First-principles data

According to HSE06@PBE, Cs2KSbI6 (Fm-3m) has a computed direct band gap of 2.995 eV.
At the r2SCAN meta-GGA level, monoclinic In2Cd3GeO8 (Cm) (-2% uniaxial strain along [100]) shows a computed direct band gap of 1.134 eV.
At the DFT (PBE) level, AlN (+2.25% shear strain between [0001] and [1-100]) shows a computed direct band gap of 4.157 eV. In the lab, unstrained AlN (wurtzite, P63mc) shows a band gap of 6.2 eV (300 K, direct).
According to DFT (PBE), orthorhombic ZrHfSrBaO6 (Pmmm) (+2.25% shear strain between [001] and [010]) (remark: doubtful: the cells may differ in a second way, such as a distortion that only some of them made, so their differences needn't come from the stated change) has a computed direct band gap of 3.633 eV.
According to rev-vdW-DF2, SnPbO2 (Cmc21) (+3% biaxial strain in the (001) plane) has a computed direct band gap of 1.716 eV.
At the HSE06@PBE level, monoclinic InLuO3 (C2/m) shows a computed direct band gap of 4.282 eV.
According to GW (G₀W₀@PBE), CaSe (Fm-3m) (on the lattice of CaS) has a computed direct band gap of 4.434 eV. In the lab, unstrained CaSe (Fm-3m) shows a smallest direct gap of 4.9 eV.
According to DFT (PBE), trigonal Zn2SeTe (P3m1) has a computed direct band gap of 0.430 eV. Experimentally, ZnSe0.5Te0.5 (alloy, F-43m) has a band gap of 2.12 eV.
At the PBE0 level, orthorhombic Ti2PbSrO6 (Pmm2) shows a computed direct band gap of 4.256 eV.
At the SCAN level, rhombohedral Cd5Se2Te3 (R3m) (on the lattice of Hg5Se2Te3) shows a computed direct band gap of 0.534 eV.
At the DFT (PBE) level, BaPt2Te3 (P41212) shows a computed direct band gap of 0.766 eV.
At the DFT-LDA level, tetragonal Al2BiLaO6 (P42/mcm) (-1% biaxial strain in the (001) plane) shows a computed direct band gap of 2.782 eV.
At the WC level, Sr2TiSnO6 (I4/m) (-3% biaxial strain in the (100) plane) shows a computed direct band gap of 3.337 eV.
According to HSE06 hybrid DFT, trigonal GaAlCu2O4 (P-3m1) has a computed direct band gap of 3.979 eV.
At the DFT (PBEsol) level, tetragonal Bi2O2Se (I4/mmm) shows a computed direct band gap of 1.258 eV.
According to DFT (PBEsol), rhombohedral CdMgGe2O6 (R3) has a computed direct band gap of 2.236 eV.
At the HSE06 hybrid DFT level, orthorhombic TaBiPb2O6 (Pmm2) shows a computed direct band gap of 2.448 eV.
At the rSCAN level, monoclinic BaPO3 (P21/c) (+3% uniaxial strain along [100]) shows a computed direct band gap of 5.737 eV.
According to DFT (PBE), Mg2Zn3S4Se (R3m) (+1.5% uniaxial strain along [11-20]) has a computed direct band gap of 1.698 eV.
According to RPBE, an isolated sheet of MoWTe4 has a computed direct band gap of 1.167 eV.
At the HSE03 level, an isolated sheet of PtSnTe4 (+2.4% biaxial strain in its plane) shows a computed direct band gap of 0.840 eV.
According to rev-vdW-DF2, rhombohedral SnGeSeTe (R3m) has a computed direct band gap of 0.359 eV.
At the GW (G₀W₀@PBE) level, trigonal AlGa3N4 (P3m1) (-0.75% uniaxial strain along [0001]) shows a computed direct band gap of 3.398 eV. Experiment gives AlGa3N4 (alloy, P63mc) a band gap of 3.95 eV (film, 106 nm, 300 K, spectroscopic ellipsometry).
At the DFT (PBE) level, an isolated sheet of SnSSe (+3% biaxial strain in its plane) shows a computed direct band gap of 1.204 eV.
According to DFT (PBE), tetragonal Na3AsSe4 (P-421c) has a computed direct band gap of 0.441 eV.
According to DFT (PBE), BaHgF4 (R-3m) has a computed direct band gap of 2.342 eV.
At the HSE06 hybrid DFT level, monoclinic GaSc3N4 (C2/m) shows a computed direct band gap of 2.397 eV.
At the PBE+D3(BJ) level, SeS2 (C2) (at 4 GPa) shows a computed direct band gap of 1.000 eV.
According to HSEsol, orthorhombic GeSe has a computed direct band gap of 1.310 eV. Measurements on it find a smallest direct gap of 1.15 eV (single crystal, room-temperature absorption).
At the mBJ level, trigonal Zn3Cd2MgSe6 (P31m) (-1.2% uniaxial strain along [1-100]) shows a computed direct band gap of 2.617 eV.
At the revTPSS level, SnGeO4 (Pnc2) (+3% biaxial strain in the (001) plane, other dimensions held) shows a computed direct band gap of 0.814 eV.
According to HSEsol, Zr3TiO8 (Amm2) (at 4 GPa) has a computed direct band gap of 4.440 eV.